Computed values

As measured, unstrained Nb3Ge (Pm-3n) has a band gap of 0 eV (a metal, no gap). A15 Nb3Ge [Pm-3n] (ε_[001] = +3%, uniaxial) was studied in hybrid DFT (HSE06), where its computed energy gap equals 0.00 eV.
Within hybrid DFT (HSE06), orthorhombic BaSbBi [Cmmm] (at a pressure of 4.5 GPa) (remark: doubtful) is found to have a DOS near E_F (about ±0.2 eV) of 0.314 states/eV per atom.